Relaxed structures from a DFT study of interstitial Cr in ZrO2 (Pca21)

They can include metastable forms and reference structures, such as a clean host or a free molecule. Learned potentials proposed many of the starting structures, and made any amorphous part.

A periodic cell (CrO64Zr32, charge +1, atomic moments summing to 0.9 μB), relaxed in r2SCAN with forces of up to 0.37 eV/Å left:
97
Lattice="10.5722 0 0 5.2861 -10.1442 0 5.2861 0 -10.1948" pbc="T T T"
Zr 16.219 -8.975 -10.154
Zr 10.717 -8.934 -10.171
Zr 10.73 -3.872 -10.19
Zr 8.117 -1.277 -10.179
Zr 13.423 -1.203 -10.188
Cr 13.752 -8.694 -9.939
O 12.302 -10.045 -9.051
O 14.82 -9.992 -8.895
O 20.057 -10.011 -8.87
O 11.988 -5.237 -8.902
O 17.282 -5.219 -8.909
O 9.355 -4.873 -8.912
O 14.644 -4.862 -8.915
O 12.147 -0.165 -8.874
O 13.905 -7.295 -8.48
O 6.073 -2.775 -8.456
O 16.639 -7.912 -8.372
O 8.654 -7.273 -8.411
O 11.308 -2.859 -8.391
O 8.678 -2.211 -8.383
O 13.95 -2.222 -8.354
O 11.267 -7.92 -8.332
Zr 15.701 -6.253 -7.67
Zr 18.399 -8.934 -7.592
Zr 10.402 -6.253 -7.643
Zr 7.781 -3.887 -7.645
Zr 13.041 -3.882 -7.626
Zr 5.099 -1.247 -7.566
Zr 10.453 -1.196 -7.619
Zr 13.062 -8.911 -7.468
O 6.483 -5.272 -6.372
O 11.779 -5.262 -6.354
O 9.124 -4.889 -6.356
O 14.435 -4.896 -6.369
O 6.478 -0.169 -6.391
O 9.121 -9.987 -6.315
O 14.428 -10.005 -6.327
O 11.779 -0.181 -6.35
O 15.068 -7.327 -5.936
O 7.177 -2.871 -5.856
O 7.191 -7.951 -5.81
O 9.811 -7.291 -5.849
O 12.485 -2.888 -5.824
O 4.543 -2.224 -5.816
O 9.841 -2.225 -5.832
O 12.436 -7.92 -5.719
Zr 10.69 -8.959 -5.068
Zr 15.994 -8.962 -5.115
Zr 8.08 -6.257 -5.093
Zr 13.372 -6.234 -5.08
Zr 5.444 -3.917 -5.09
Zr 10.711 -3.902 -5.085
Zr 8.081 -1.214 -5.08
Zr 13.344 -1.21 -5.071
O 9.331 -9.97 -3.784
O 14.634 -9.961 -3.804
O 11.979 -5.279 -3.805
O 6.704 -5.246 -3.817
O 9.347 -4.907 -3.811
O 14.637 -4.895 -3.817
O 6.693 -0.194 -3.834
O 11.97 -0.196 -3.828
O 5.984 -7.937 -3.333
O 8.645 -7.28 -3.303
O 13.945 -7.27 -3.299
O 6.001 -2.857 -3.294
O 11.279 -2.875 -3.292
O 3.352 -2.205 -3.268
O 8.64 -2.193 -3.284
O 11.258 -7.983 -3.238
Zr 7.724 -8.965 -2.619
Zr 13.067 -8.971 -2.576
Zr 7.763 -3.867 -2.558
Zr 13.036 -3.902 -2.564
Zr 5.124 -6.265 -2.534
Zr 10.395 -6.288 -2.539
Zr 5.131 -1.187 -2.547
Zr 10.419 -1.171 -2.539
O 11.768 -5.279 -1.258
O 6.491 -5.205 -1.279
O 3.849 -4.872 -1.273
O 9.175 -4.856 -1.289
O 6.551 -0.233 -1.275
O 1.19 -0.145 -1.283
O 9.083 -9.928 -1.219
O 14.432 -9.932 -1.242
O 7.134 -7.812 -0.861
O 12.545 -7.899 -0.8
O 1.918 -2.894 -0.778
O 4.597 -2.192 -0.75
O 9.754 -7.347 -0.695
O 4.582 -7.233 -0.723
O 7.247 -2.892 -0.713
O 9.877 -2.187 -0.74
Zr 13.382 -6.23 -0.006
Zr 8.074 -6.102 -0.026
Zr 10.747 -3.877 -0.021

A periodic cell (CrO64Zr32, charge +1, atomic moments summing to 2.5 μB), relaxed in r2SCAN with forces of up to 0.27 eV/Å left:
97
Lattice="10.5722 0 0 5.2861 -10.1442 0 5.2861 0 -10.1948" pbc="T T T"
Zr 16.272 -8.958 -10.183
Zr 10.74 -8.946 -10.166
Zr 10.723 -3.845 -10.192
Zr 8.07 -1.228 -10.154
Cr 13.868 -8.602 -9.996
O 14.688 -9.969 -8.903
O 19.943 -9.952 -8.901
O 17.283 -5.262 -8.921
O 11.981 -5.234 -8.911
O 9.355 -4.871 -8.918
O 14.629 -4.88 -8.919
O 12.067 -0.193 -8.891
O 6.67 -0.282 -8.84
O 13.867 -7.339 -8.488
O 16.62 -7.942 -8.363
O 8.642 -7.254 -8.381
O 5.998 -2.912 -8.354
O 11.288 -2.868 -8.367
O 8.651 -2.214 -8.365
O 13.935 -2.204 -8.366
O 11.248 -7.971 -8.34
Zr 15.699 -6.263 -7.672
Zr 18.385 -8.954 -7.61
Zr 10.399 -6.252 -7.645
Zr 7.764 -3.904 -7.641
Zr 13.044 -3.872 -7.627
Zr 5.109 -1.211 -7.636
Zr 10.424 -1.194 -7.627
Zr 12.957 -9.008 -7.526
O 14.405 -10.001 -6.352
O 6.487 -5.291 -6.378
O 11.784 -5.267 -6.362
O 9.14 -4.897 -6.367
O 14.431 -4.905 -6.381
O 11.777 -0.19 -6.365
O 9.136 -9.983 -6.338
O 6.461 -0.198 -6.314
O 15.099 -7.307 -5.919
O 7.217 -7.973 -5.792
O 12.464 -7.947 -5.779
O 9.84 -7.28 -5.839
O 7.219 -2.905 -5.81
O 12.5 -2.897 -5.814
O 4.561 -2.22 -5.812
O 9.858 -2.208 -5.82
Zr 10.702 -8.953 -5.054
Zr 15.994 -8.965 -5.133
Zr 8.088 -6.26 -5.101
Zr 13.378 -6.246 -5.096
Zr 5.441 -3.907 -5.111
Zr 10.72 -3.9 -5.092
Zr 8.079 -1.213 -5.072
Zr 13.373 -1.216 -5.092
O 9.334 -9.968 -3.794
O 14.646 -9.96 -3.819
O 6.706 -5.253 -3.821
O 11.992 -5.271 -3.817
O 9.345 -4.892 -3.824
O 14.64 -4.889 -3.825
O 6.707 -0.184 -3.811
O 11.972 -0.21 -3.835
O 5.989 -7.942 -3.333
O 8.667 -7.272 -3.298
O 13.957 -7.266 -3.308
O 5.996 -2.852 -3.287
O 11.279 -2.883 -3.271
O 3.355 -2.191 -3.259
O 8.651 -2.171 -3.254
O 11.287 -7.963 -3.245
Zr 7.723 -8.96 -2.664
Zr 13.095 -8.97 -2.585
Zr 7.758 -3.857 -2.579
Zr 13.045 -3.894 -2.564
Zr 5.135 -6.255 -2.545
Zr 10.419 -6.258 -2.546
Zr 5.131 -1.184 -2.541
Zr 10.431 -1.172 -2.535
O 14.466 -9.935 -1.266
O 11.803 -5.258 -1.268
O 6.496 -5.185 -1.29
O 3.873 -4.856 -1.275
O 9.188 -4.795 -1.306
O 6.575 -0.227 -1.286
O 1.239 -0.133 -1.26
O 9.104 -9.866 -1.235
O 7.182 -7.79 -0.868
O 12.586 -7.91 -0.789
O 4.608 -7.236 -0.718
O 9.86 -7.224 -0.686
O 1.932 -2.883 -0.74
O 7.238 -2.884 -0.71
O 9.903 -2.158 -0.698
O 4.581 -2.138 -0.717
Zr 8.079 -6.039 -0.053
Zr 13.405 -6.22 -0.006
Zr 10.758 -3.878 -0.002
Zr 8.132 -1.19 -0.006

A periodic cell (CrO64Zr32, charge +3, atomic moments summing to 2.7 μB), relaxed in r2SCAN with forces of up to 0.19 eV/Å left:
97
Lattice="10.5722 0 0 5.2861 -10.1442 0 5.2861 0 -10.1948" pbc="T T T"
Zr 16.475 -8.944 -10.154
Zr 8.057 -1.355 -10.162
Zr 13.48 -1.238 -10.182
Zr 10.717 -8.922 -10.136
Cr 13.846 -8.721 -9.988
O 12.508 -9.853 -9.104
O 14.988 -9.926 -8.992
O 20.192 -10.073 -8.853
O 11.994 -5.203 -8.905
O 17.304 -5.17 -8.907
O 14.654 -4.905 -8.922
O 9.368 -4.842 -8.909
O 12.297 -0.082 -8.873
O 13.881 -7.354 -8.584
O 6.158 -2.659 -8.59
O 8.701 -7.292 -8.48
O 16.721 -7.851 -8.399
O 11.346 -2.802 -8.441
O 14.003 -2.278 -8.386
O 8.699 -2.173 -8.394
O 11.29 -7.888 -8.288
Zr 15.715 -6.249 -7.68
Zr 10.382 -6.24 -7.637
Zr 7.79 -3.862 -7.646
Zr 13.033 -3.87 -7.614
Zr 10.463 -1.179 -7.64
Zr 18.458 -8.871 -7.509
Zr 5.112 -1.305 -7.508
Zr 13.058 -8.754 -7.293
O 14.394 -10.034 -6.374
O 6.459 -5.271 -6.373
O 14.431 -4.917 -6.371
O 11.748 -0.158 -6.357
O 6.459 -0.107 -6.429
O 9.093 -10.034 -6.285
O 11.758 -5.264 -6.35
O 9.091 -4.9 -6.35
O 14.881 -7.446 -6.106
O 9.706 -7.365 -5.919
O 12.441 -2.883 -5.855
O 7.086 -2.821 -5.94
O 9.8 -2.248 -5.891
O 17.669 -7.91 -5.811
O 4.484 -2.263 -5.803
O 12.337 -7.88 -5.64
Zr 15.952 -8.968 -5.131
Zr 8.06 -6.253 -5.073
Zr 13.354 -6.194 -5.058
Zr 5.427 -3.925 -5.079
Zr 10.674 -3.894 -5.088
Zr 8.056 -1.225 -5.118
Zr 13.301 -1.235 -5.054
Zr 10.625 -8.983 -5.046
O 6.661 -0.218 -3.859
O 9.288 -9.984 -3.762
O 14.605 -9.974 -3.836
O 11.946 -5.297 -3.8
O 6.688 -5.238 -3.816
O 9.338 -4.931 -3.813
O 14.61 -4.9 -3.825
O 11.924 -0.2 -3.838
O 13.964 -7.291 -3.353
O 8.64 -2.218 -3.353
O 5.971 -7.934 -3.338
O 8.64 -7.301 -3.298
O 5.991 -2.861 -3.296
O 11.28 -2.868 -3.329
O 3.344 -2.215 -3.272
O 11.236 -8.018 -3.208
Zr 7.688 -8.99 -2.647
Zr 13.081 -8.996 -2.632
Zr 7.765 -3.859 -2.57
Zr 13.018 -3.91 -2.586
Zr 5.113 -6.264 -2.539
Zr 10.403 -6.307 -2.545
Zr 5.111 -1.199 -2.542
Zr 10.401 -1.174 -2.548
O 11.766 -5.297 -1.255
O 6.497 -5.213 -1.282
O 3.859 -4.854 -1.283
O 9.175 -4.889 -1.297
O 6.57 -0.235 -1.277
O 1.143 -0.146 -1.264
O 8.994 -9.946 -1.222
O 14.418 -9.936 -1.243
O 12.629 -7.864 -0.859
O 7.223 -7.833 -0.797
O 12.471 -2.914 -0.83
O 9.859 -2.236 -0.807
O 4.633 -7.214 -0.728
O 7.238 -2.887 -0.742
O 4.555 -2.17 -0.744
O 9.809 -7.425 -0.633
Zr 13.415 -6.18 -0.006
Zr 8.041 -6.025 -0.038
Zr 10.746 -3.89 -0.033
Zr 5.449 -3.841 -0.013

A periodic cell (CrO64Zr32, charge +5, atomic moments summing to 0.9 μB), relaxed in r2SCAN with forces of up to 0.46 eV/Å left:
97
Lattice="10.5722 0 0 5.2861 -10.1442 0 5.2861 0 -10.1948" pbc="T T T"
Zr 13.48 -1.245 -10.167
Zr 10.669 -8.919 -10.144
Zr 16.571 -8.889 -10.132
Zr 7.991 -1.464 -10.097
Cr 13.846 -8.798 -9.963
O 12.564 -9.791 -9.149
O 15.003 -9.907 -9.038
O 12.012 -5.209 -8.917
O 17.317 -5.124 -8.89
O 14.662 -4.993 -8.921
O 9.386 -4.828 -8.904
O 12.34 -0.05 -8.851
O 20.244 -10.095 -8.832
O 13.927 -7.528 -8.713
O 6.254 -2.539 -8.688
O 8.728 -7.314 -8.522
O 11.388 -2.784 -8.47
O 16.737 -7.827 -8.374
O 14.076 -2.346 -8.43
O 8.742 -2.164 -8.365
O 11.35 -7.871 -8.284
Zr 10.376 -6.242 -7.643
Zr 15.774 -6.217 -7.636
Zr 7.819 -3.854 -7.623
Zr 13.042 -3.886 -7.616
Zr 10.505 -1.19 -7.626
Zr 5.116 -1.332 -7.481
Zr 18.489 -8.841 -7.447
Zr 13.029 -8.714 -7.18
O 14.395 -10.044 -6.401
O 11.764 -5.276 -6.357
O 6.482 -5.245 -6.363
O 14.456 -4.916 -6.369
O 6.461 -0.075 -6.445
O 9.083 -10.065 -6.251
O 9.101 -4.914 -6.344
O 11.742 -0.135 -6.345
O 14.774 -7.476 -6.195
O 9.635 -7.426 -5.978
O 7.036 -2.778 -5.99
O 12.425 -2.877 -5.89
O 9.792 -2.259 -5.912
O 17.599 -7.866 -5.808
O 4.459 -2.276 -5.788
O 12.279 -7.862 -5.571
Zr 15.924 -8.969 -5.135
Zr 8.063 -6.25 -5.053
Zr 13.35 -6.174 -5.051
Zr 5.419 -3.916 -5.068
Zr 10.675 -3.898 -5.093
Zr 8.057 -1.229 -5.126
Zr 10.582 -8.997 -5.009
Zr 13.28 -1.259 -5.028
O 6.641 -0.233 -3.87
O 14.584 -9.973 -3.845
O 11.932 -5.303 -3.798
O 6.68 -5.234 -3.815
O 9.34 -4.938 -3.809
O 14.591 -4.891 -3.827
O 11.895 -0.185 -3.849
O 9.264 -9.991 -3.698
O 13.976 -7.296 -3.381
O 11.299 -2.846 -3.368
O 8.642 -2.23 -3.386
O 5.966 -7.925 -3.327
O 8.636 -7.309 -3.294
O 5.993 -2.869 -3.294
O 3.35 -2.217 -3.256
O 11.216 -8.034 -3.184
Zr 7.639 -8.982 -2.671
Zr 13.069 -8.998 -2.644
Zr 7.778 -3.861 -2.577
Zr 13.008 -3.913 -2.598
Zr 10.386 -1.178 -2.556
Zr 10.417 -6.309 -2.543
Zr 5.1 -6.247 -2.546
Zr 5.132 -1.227 -2.534
O 6.517 -5.23 -1.285
O 9.175 -4.899 -1.292
O 3.874 -4.828 -1.286
O 6.544 -0.21 -1.269
O 1.125 -0.145 -1.261
O 14.399 -9.935 -1.234
O 11.756 -5.296 -1.242
O 8.947 -9.857 -1.138
O 12.655 -7.818 -0.889
O 12.438 -2.935 -0.867
O 7.21 -2.866 -0.774
O 9.835 -2.256 -0.84
O 7.258 -7.902 -0.738
O 4.654 -7.195 -0.733
O 4.504 -2.131 -0.717
O 9.802 -7.464 -0.622
Zr 8.04 -6.025 -0.063
Zr 13.434 -6.142 -0.005
Zr 10.731 -3.885 -0.024
Zr 5.465 -3.83 -0.022

A periodic cell (CrO64Zr32, charge -2), relaxed in r2SCAN with forces of up to 0.41 eV/Å left:
97
Lattice="10.5722 0 0 5.2861 -10.1442 0 5.2861 0 -10.1948" pbc="T T T"
Zr 16.192 -8.968 -10.17
Zr 10.702 -3.829 -10.181
Zr 8.053 -1.093 -10.164
Zr 10.967 -8.964 -10.1
Cr 13.787 -8.563 -10.091
O 14.643 -9.943 -8.925
O 19.912 -9.938 -8.919
O 11.945 -5.25 -8.883
O 17.27 -5.287 -8.916
O 9.333 -4.86 -8.909
O 14.615 -4.842 -8.905
O 12.03 -0.23 -8.889
O 6.561 -0.428 -8.798
O 13.948 -7.292 -8.467
O 8.643 -2.209 -8.351
O 13.909 -2.198 -8.357
O 11.219 -7.967 -8.257
O 16.615 -7.958 -8.349
O 8.624 -7.234 -8.347
O 5.957 -2.967 -8.313
O 11.272 -2.88 -8.34
Zr 12.98 -9.014 -7.668
Zr 18.384 -8.971 -7.652
Zr 15.685 -6.255 -7.677
Zr 10.398 -1.176 -7.651
Zr 10.385 -6.235 -7.629
Zr 7.746 -3.891 -7.646
Zr 13.037 -3.881 -7.631
Zr 5.071 -1.216 -7.628
O 9.149 -9.974 -6.355
O 14.44 -9.984 -6.381
O 6.488 -5.285 -6.354
O 9.134 -4.886 -6.358
O 14.424 -4.901 -6.363
O 11.804 -0.204 -6.381
O 11.781 -5.259 -6.344
O 6.483 -0.208 -6.318
O 15.133 -7.284 -5.893
O 7.241 -7.974 -5.827
O 12.503 -7.938 -5.779
O 9.858 -7.258 -5.812
O 7.226 -2.902 -5.799
O 12.511 -2.893 -5.807
O 4.564 -2.228 -5.786
O 9.871 -2.197 -5.814
Zr 16.021 -8.967 -5.158
Zr 10.75 -8.947 -5.083
Zr 8.087 -6.267 -5.095
Zr 13.392 -6.267 -5.075
Zr 5.45 -3.912 -5.075
Zr 10.731 -3.89 -5.082
Zr 8.082 -1.183 -5.106
Zr 13.38 -1.196 -5.088
O 14.646 -9.953 -3.853
O 11.979 -0.209 -3.85
O 9.372 -9.979 -3.839
O 6.744 -5.251 -3.792
O 12.018 -5.255 -3.805
O 9.362 -4.89 -3.819
O 14.681 -4.91 -3.792
O 6.726 -0.181 -3.812
O 5.982 -7.937 -3.401
O 11.305 -7.956 -3.263
O 8.683 -7.282 -3.324
O 13.958 -7.264 -3.269
O 11.272 -2.889 -3.273
O 5.997 -2.849 -3.273
O 3.351 -2.2 -3.27
O 8.633 -2.176 -3.276
Zr 7.746 -8.956 -2.589
Zr 13.103 -8.978 -2.564
Zr 10.417 -1.161 -2.566
Zr 5.171 -6.303 -2.487
Zr 10.408 -6.267 -2.542
Zr 7.763 -3.85 -2.538
Zr 13.047 -3.882 -2.522
Zr 5.121 -1.162 -2.535
O 14.474 -9.962 -1.306
O 9.204 -9.873 -1.284
O 11.799 -5.275 -1.261
O 6.459 -5.129 -1.273
O 3.853 -4.869 -1.256
O 9.185 -4.822 -1.296
O 1.226 -0.218 -1.33
O 6.591 -0.235 -1.289
O 7.109 -7.688 -1.045
O 12.575 -7.925 -0.781
O 9.849 -7.252 -0.74
O 4.611 -7.242 -0.675
O 1.903 -2.875 -0.736
O 7.231 -2.862 -0.688
O 9.874 -2.181 -0.716
O 4.563 -2.15 -0.729
Zr 13.412 -6.257 -0.004
Zr 8.06 -6.116 -0.004
Zr 10.759 -3.873 -0.006
Zr 8.144 -1.151 -0.022

A periodic cell (CrO64Zr32, charge -1, atomic moments summing to 0.9 μB), relaxed in r2SCAN with forces of up to 0.34 eV/Å left:
97
Lattice="10.5722 0 0 5.2861 -10.1442 0 5.2861 0 -10.1948" pbc="T T T"
Zr 16.204 -8.974 -10.177
Zr 10.708 -3.831 -10.187
Zr 10.897 -8.964 -10.112
Cr 13.792 -8.55 -10.065
Zr 8.058 -1.105 -10.146
O 14.65 -9.943 -8.911
O 19.903 -9.94 -8.91
O 17.272 -5.288 -8.919
O 11.958 -5.246 -8.897
O 9.341 -4.865 -8.914
O 14.617 -4.853 -8.912
O 12.028 -0.226 -8.889
O 6.556 -0.436 -8.792
O 13.894 -7.298 -8.487
O 16.607 -7.958 -8.353
O 8.628 -7.241 -8.354
O 13.909 -2.203 -8.362
O 11.231 -7.977 -8.291
O 5.957 -2.974 -8.304
O 11.27 -2.882 -8.346
O 8.643 -2.207 -8.349
Zr 15.684 -6.26 -7.677
Zr 12.97 -9.044 -7.649
Zr 18.38 -8.97 -7.638
Zr 10.392 -6.243 -7.638
Zr 7.751 -3.897 -7.646
Zr 13.035 -3.882 -7.629
Zr 5.067 -1.225 -7.621
Zr 10.406 -1.185 -7.641
O 14.428 -9.991 -6.371
O 6.488 -5.295 -6.367
O 11.781 -5.264 -6.351
O 9.139 -4.89 -6.365
O 14.424 -4.906 -6.369
O 11.794 -0.201 -6.376
O 9.145 -9.981 -6.348
O 6.48 -0.213 -6.313
O 15.125 -7.291 -5.903
O 7.237 -7.977 -5.81
O 12.497 -7.946 -5.796
O 9.857 -7.267 -5.825
O 7.23 -2.913 -5.792
O 12.51 -2.895 -5.807
O 4.562 -2.229 -5.779
O 9.87 -2.199 -5.811
Zr 16.008 -8.969 -5.155
Zr 10.746 -8.949 -5.081
Zr 8.092 -6.261 -5.106
Zr 13.384 -6.267 -5.084
Zr 5.45 -3.919 -5.088
Zr 10.73 -3.891 -5.085
Zr 8.084 -1.195 -5.092
Zr 13.378 -1.204 -5.089
O 9.361 -9.969 -3.823
O 14.653 -9.956 -3.838
O 6.736 -5.251 -3.804
O 12.015 -5.255 -3.808
O 9.36 -4.887 -3.824
O 14.671 -4.902 -3.801
O 6.724 -0.179 -3.807
O 11.981 -0.202 -3.846
O 5.988 -7.936 -3.382
O 11.307 -7.951 -3.266
O 8.683 -7.272 -3.322
O 13.96 -7.266 -3.283
O 11.278 -2.88 -3.269
O 5.997 -2.85 -3.275
O 3.351 -2.186 -3.257
O 8.645 -2.169 -3.261
Zr 13.105 -8.975 -2.566
Zr 7.74 -8.94 -2.648
Zr 10.424 -6.255 -2.55
Zr 7.765 -3.85 -2.556
Zr 5.158 -6.285 -2.503
Zr 13.05 -3.879 -2.529
Zr 5.128 -1.171 -2.54
Zr 10.429 -1.16 -2.545
O 14.478 -9.953 -1.289
O 9.158 -9.858 -1.271
O 11.806 -5.265 -1.262
O 6.481 -5.152 -1.278
O 3.865 -4.863 -1.262
O 9.192 -4.805 -1.3
O 1.254 -0.169 -1.308
O 6.579 -0.23 -1.288
O 7.13 -7.731 -0.995
O 12.572 -7.925 -0.781
O 4.606 -7.243 -0.691
O 9.859 -7.24 -0.737
O 1.915 -2.866 -0.729
O 7.234 -2.869 -0.695
O 9.889 -2.164 -0.701
O 4.568 -2.139 -0.723
Zr 13.412 -6.249 -0.006
Zr 8.081 -6.078 -0.023
Zr 10.768 -3.865 0
Zr 8.139 -1.161 -0.016

A periodic cell (CrO64Zr32, charge +6), relaxed in r2SCAN with forces of up to 0.32 eV/Å left:
97
Lattice="10.5722 0 0 5.2861 -10.1442 0 5.2861 0 -10.1948" pbc="T T T"
Zr 7.816 -1.512 -10.102
Zr 13.398 -1.412 -10.058
Zr 10.712 -8.883 -10.01
Cr 14.138 -8.879 -10
Zr 16.895 -8.873 -9.999
Zr 18.685 -6.182 -9.951
Zr 15.895 -3.902 -9.999
Zr 10.613 -3.705 -10.009
Zr 13.105 -6.092 -9.906
O 15.188 -9.893 -9.07
O 12.682 -9.805 -9.103
O 15.174 -0.212 -8.938
O 17.936 -10.061 -8.794
O 14.764 -5.234 -8.815
O 6.368 -2.44 -8.789
O 11.646 -2.37 -8.771
O 14.053 -7.652 -8.718
O 9.487 -4.975 -8.726
O 17.425 -4.977 -8.732
O 12.053 -4.915 -8.691
O 14.311 -2.674 -8.695
O 8.985 -2.386 -8.662
O 8.948 -7.552 -8.579
O 11.558 -7.559 -8.555
O 16.947 -7.537 -8.502
Zr 7.892 -3.741 -7.455
Zr 10.422 -6.313 -7.394
Zr 15.833 -6.253 -7.369
Zr 13.084 -3.712 -7.375
Zr 5.157 -1.372 -7.413
Zr 10.509 -1.278 -7.406
Zr 12.977 -8.746 -7.21
Zr 18.429 -8.71 -7.201
O 11.469 -10 -6.449
O 16.731 -9.906 -6.437
O 8.854 -0.074 -6.379
O 14.605 -7.594 -6.235
O 14.251 -5.052 -6.243
O 6.329 -4.997 -6.174
O 8.936 -5.047 -6.181
O 11.618 -4.994 -6.167
O 6.723 -2.478 -6.225
O 9.424 -2.544 -6.161
O 11.996 -2.39 -6.216
O 3.617 -0.023 -6.157
O 14.63 -2.558 -6.111
O 9.349 -7.576 -6.039
O 11.939 -7.553 -5.932
O 17.278 -7.523 -5.911
Zr 7.924 -1.349 -4.974
Zr 10.477 -8.931 -4.884
Zr 15.761 -8.826 -4.929
Zr 13.204 -6.25 -4.946
Zr 5.227 -3.804 -4.904
Zr 10.494 -3.806 -4.907
Zr 13.203 -1.349 -4.867
Zr 7.927 -6.246 -4.838
O 6.705 -0.085 -3.885
O 11.938 -0.054 -3.874
O 9.348 -0.029 -3.766
O 14.181 -7.583 -3.651
O 14.631 -5.049 -3.701
O 11.995 -5.22 -3.592
O 6.723 -5.131 -3.582
O 9.424 -5.059 -3.648
O 3.678 -2.552 -3.568
O 6.326 -2.61 -3.63
O 8.935 -2.554 -3.631
O 11.617 -2.613 -3.642
O 4.034 -0.009 -3.575
O 11.434 -7.85 -3.364
O 8.844 -7.525 -3.426
O 6.168 -7.761 -3.347
Zr 7.691 -9.004 -2.599
Zr 13.142 -9.039 -2.603
Zr 10.506 -6.324 -2.401
Zr 5.157 -6.23 -2.394
Zr 7.89 -3.865 -2.357
Zr 13.083 -3.898 -2.44
Zr 5.26 -1.343 -2.438
Zr 10.423 -1.29 -2.422
O 6.39 -0.079 -1.293
O 1.001 -0.064 -1.249
O 8.969 -0.03 -1.217
O 8.777 -10.098 -1.093
O 8.989 -5.212 -1.145
O 3.742 -4.925 -1.119
O 12.058 -2.704 -1.115
O 6.859 -2.631 -1.073
O 9.489 -2.62 -1.086
O 12.65 -7.688 -1.013
O 6.37 -5.165 -1.022
O 11.647 -5.242 -1.035
O 4.197 -2.368 -0.991
O 4.6 -7.378 -0.852
O 7.392 -7.947 -0.709
O 9.898 -7.857 -0.737

A periodic cell (CrO64Zr32, charge +6, net moment 2 μB), relaxed in HSE06 with forces of up to 0.12 eV/Å left:
97
Lattice="10.5722 0 0 5.2861 -10.1442 0 5.2861 0 -10.1948" pbc="T T T"
Zr 13.277 -6.049 -10.16
Zr 16.024 -3.892 -10.182
Zr 18.752 -6.125 -10.137
Zr 7.954 -1.456 -10.105
Zr 13.527 -1.285 -10.131
Zr 16.792 -8.876 -10.022
Cr 14.05 -8.817 -9.954
O 12.646 -9.792 -9.129
O 15.059 -9.729 -8.985
O 14.698 -5.003 -8.889
O 9.411 -4.789 -8.853
O 4.615 -0.04 -8.86
O 17.88 -10.063 -8.839
O 12.018 -5.173 -8.821
O 17.373 -5.067 -8.84
O 6.327 -2.514 -8.732
O 13.812 -7.456 -8.633
O 11.492 -2.679 -8.591
O 8.851 -7.324 -8.519
O 14.167 -2.403 -8.498
O 8.838 -2.145 -8.406
O 11.338 -7.829 -8.332
O 16.84 -7.717 -8.337
Zr 15.756 -6.2 -7.569
Zr 10.336 -6.118 -7.56
Zr 7.812 -3.76 -7.585
Zr 13.072 -3.825 -7.564
Zr 5.182 -1.385 -7.441
Zr 18.532 -8.728 -7.297
Zr 10.581 -1.42 -7.328
Zr 13.133 -8.801 -7.194
O 6.449 -0.037 -6.41
O 11.727 -0.007 -6.358
O 14.4 -10.142 -6.333
O 6.419 -5.171 -6.298
O 11.715 -5.158 -6.28
O 9.037 -4.968 -6.31
O 14.363 -4.985 -6.333
O 9.11 -10.105 -6.246
O 14.801 -7.535 -6.171
O 6.852 -2.641 -6.088
O 12.143 -2.604 -6.112
O 9.571 -7.483 -6.032
O 9.57 -2.445 -5.92
O 14.823 -2.437 -5.926
O 12.244 -7.808 -5.714
O 17.566 -7.796 -5.735
Zr 15.915 -8.94 -5.053
Zr 7.985 -1.248 -5.054
Zr 10.611 -8.974 -5.008
Zr 8.03 -6.24 -4.961
Zr 13.335 -6.232 -5.019
Zr 5.368 -3.889 -5.004
Zr 10.647 -3.922 -4.993
Zr 13.284 -1.237 -5.022
O 14.586 -10.022 -3.809
O 6.699 -5.205 -3.75
O 9.372 -4.971 -3.758
O 14.611 -4.94 -3.789
O 6.657 -0.188 -3.835
O 11.922 -0.173 -3.841
O 9.291 -10.01 -3.707
O 11.962 -5.291 -3.745
O 14.032 -7.374 -3.432
O 6.044 -2.796 -3.354
O 11.375 -2.807 -3.445
O 3.409 -2.28 -3.357
O 8.683 -2.297 -3.414
O 11.281 -7.977 -3.257
O 6.013 -7.928 -3.265
O 8.687 -7.338 -3.281
Zr 7.692 -9.002 -2.621
Zr 13.089 -9.008 -2.616
Zr 13.044 -3.91 -2.563
Zr 10.399 -1.204 -2.553
Zr 5.111 -6.272 -2.493
Zr 10.45 -6.314 -2.505
Zr 7.787 -3.862 -2.508
Zr 5.126 -1.204 -2.493
O 1.117 -0.179 -1.281
O 14.407 -9.974 -1.22
O 11.737 -5.289 -1.187
O 6.488 -5.214 -1.215
O 9.145 -4.992 -1.246
O 3.856 -4.86 -1.247
O 6.538 -0.18 -1.235
O 8.911 -9.988 -1.144
O 12.658 -7.744 -0.935
O 12.395 -2.905 -0.919
O 9.804 -2.324 -0.901
O 7.189 -2.826 -0.82
O 4.464 -2.197 -0.782
O 7.324 -7.936 -0.695
O 4.65 -7.239 -0.744
O 9.822 -7.62 -0.581
Zr 5.439 -8.988 -0.021
Zr 5.467 -3.785 0.001
